Computed values

In the lab, CsSnCl3 (Pm-3m) shows a volume of 33.35 Å³/atom (diffraction). r2SCAN+rVV10 predicts that rhombohedral CsSnCl₃ (space group No. 161) has a cell volume per atom of 33.6 A^3/atom.
DFT (r2SCAN) gives rhombohedral Ba₄CeO₆ (space group No. 167) a theoretical smallest valence-to-conduction band separation at the same k-point of 2.56 eV.
When CsH (Fm-3m) is measured, the cohesive energy is 82.7 kcal/mol (298 K). When CsH (cubic, Fm-3m) is measured, the density is 3.42 g/cm³ (298 K). DFT (r2SCAN) predicts that CsCl-type CsH (space group Pm-3m) has a ρ_calc of 4.01 g cm⁻³, an energy relative to competing phases of 15 meV per atom and a cohesive energy of the solid of 1.75 eV per atom.
DFT (r2SCAN) predicts that tetragonal CoPt₄CuAl₂ (space group No. 123) has an enthalpy of formation of -0.70 eV per atom.
r2SCAN+rVV10 predicts that orthorhombic ordered K₀.₅Na₂.₅P (space group No. 71) has an enthalpy of formation of -0.40 eV per atom.
DFT (r2SCAN) gives tetragonal BaSrCu₄O₄ (space group No. 119) a ρ_calc of 5.79 g cm⁻³, an energy relative to competing phases of 24 meV per atom and a cohesive energy of the solid of 4.58 eV per atom.
DFT (r2SCAN) predicts that cubic Li₂MgPb (space group No. 225) has an enthalpy of formation of -0.31 eV per atom.
Our DFT code (PBE) predicts that Pt on 3-plane Si on GaAs(110) has an n-type Schottky barrier height of 0.898 eV, a common logarithm of the midgap density of states (DOS) of 13.21 per eV and cm² and a W_sep of 2.31 J m-2.
DFT (r2SCAN) predicts that Pb2ZnWO6 (space group Fm-3m) has a magnetization M of 0.00 μ_B/atom.
VASP (PBEsol with hybrid band edges) predicts that 4H-SiC, doped with 10^17.7 cm⁻³ Al, grown at 1725 °C with anion share 0.9 and 10^−1 bar of hydrogen (remark: hydrogen from H2 or its compound with the anion, whichever gives it the lower chemical potential) has a log₁₀ of the free-hole density nh in cm⁻³ of 15.69, a log10 of the compensating charge density in e/cm³ of 13.62 and a dopant supersaturation of -1.35 eV.
VASP (PBE) predicts that the negatively charged NV center with three back tin atoms in cubic SiC strained by (−2%, +1.5%, −2%) has a zero-field splitting D of 1548 MHz, a contact hyperfine parameter a for ¹³C on site C1 of 67.2 MHz and a carbon-13 dipolar hyperfine constant b at the C1 site of 21.7 MHz.
DFT (r2SCAN) predicts that tetragonal CaZnF₄ (space group No. 88) has a magnetization M of 0.00 μ_B/atom.
r2SCAN+rVV10 gives rhombohedral CdSn₂Te₄ (space group No. 166) a magnetization M of 0.00 μ_B/atom.
Our DFT code (PBEsol) gives Si: silicon with 3 Au added and 1 Si removed, in charge state −1, structure 6412eb an E − E_start of -0.72 eV.
effective-mass theory with HSE06 parameters and dopant level gives InP doped with magnesium to a concentration of 1.8×10¹⁴ cm⁻³ at a strain of −0.165% (remark: the next with an even envelope) an energy gap to the next level of 6.70 meV.
DFT (r2SCAN) predicts that monoclinic Pt₂O₃F₂ (space group No. 15) has an enthalpy of formation of -0.82 eV per atom.
DFT (r2SCAN) predicts that monoclinic TlVO₃·H₂O (space group No. 4) has a ρ_calc of 5.02 g cm⁻³, an energy relative to competing phases of 33 meV per atom and a cohesive energy of the solid of 4.52 eV per atom.
DFT (r2SCAN) predicts that rhombohedral SrLaCu₂O₆ (space group No. 155) has a ρ_calc of 6.64 g cm⁻³, an energy relative to competing phases of 51 meV per atom, a cohesive energy of the solid of 4.97 eV per atom and a DOS at EF of 0.22 per eV per atom.
Our DFT code (PBEsol) predicts that WS2: monolayer WS2 with 1 Au, 1 P and 1 W added, and 2 S removed, structure a56819 has an E − E_start of -0.16 eV.
DFT (r2SCAN) predicts that monoclinic ThSnF₆ (space group No. 4) has a magnetization M of 0.00 μ_B/atom.
r2SCAN+rVV10 predicts that rhombohedral CsSnF₃ (space group No. 160) has a ρ_calc of 4.69 g cm⁻³, an energy relative to competing phases of 68 meV per atom and a cohesive energy of the solid of 4.08 eV per atom.
r2SCAN+rVV10 predicts that the (001) surface of Yb3SiO (space group Pnma) has a specific surface energy of 1.06 J m-2.
DFT (r2SCAN) gives the hexagonal Ba₂Rh₉B₆(112̄0) surface (space group No. 191) a specific surface energy of 1.56 J m-2.
DFT (r2SCAN) predicts that WMo7N12 (space group P1) has a ρ_calc of 8.50 g cm⁻³, a cohesive energy of the solid of 5.75 eV per atom and a DOS at EF of 0.04 per eV per atom.
DFT (PBEsol) predicts that C-face 3C-SiC(111) with a mixed termination of 1/3 CCH, 1/3 CN and 1/3 H under +0.8% strain (remark: counted from the hydrogen-terminated face) has a Δ(surface stress) of -0.752 N/m.
DFT (r2SCAN) predicts that hexagonal BaMgGa₂C₆ (space group No. 183) has a theoretical bandgap energy of 0.00 eV.
DFT (r2SCAN) gives cubic Laves phase ZrV₂ (remark: the magnetic order is undecided) a largest site-resolved magnetic moment of 1.18 μ_B, a Js of 0.00 T, a Fermi-level spin polarization magnitude of 0.0 % and a min(E_non-FM) − EFM of -35 meV per magnetic atom.
DD-RSH-CAM with spin-orbit coupling predicts that rhombohedral CaPb₂I₆ (space group No. 166) has a theoretical lowest direct band-to-band transition energy minus band gap in DD-RSH-CAM of 0.00 eV.
r2SCAN+rVV10, against HSE06's band edges predicts that a hydrogen interstitial in monoclinic Sr₂RhTaO₆ (space group No. 14) has a donor depth below Ec of 0.61 eV and a depth ΔE of the deepest defect level from the closer of Ec and Ev of 0.61 eV.
hybrid DFT (HSE06) predicts that NaLiTa2O6 (space group R3) has a theoretical bandgap energy of 4.97 eV.
DFT (r2SCAN) gives SrAl6 (space group P42/mnm) a ρ_calc of 2.91 g cm⁻³, a cohesive energy of the solid of 3.44 eV per atom and a DOS at EF of 0.287 per eV per atom.
VASP (RPBE) gives platinum on the (0001) face of ruthenium at 200 °C a center of the d band of -2.45 eV, a min. ΔEex with the 2nd layer of 0.61 eV, a C–O stretching wavenumber of CO adsorbed at a top site of 2078 1/cm and a desorption temp. of 318 K.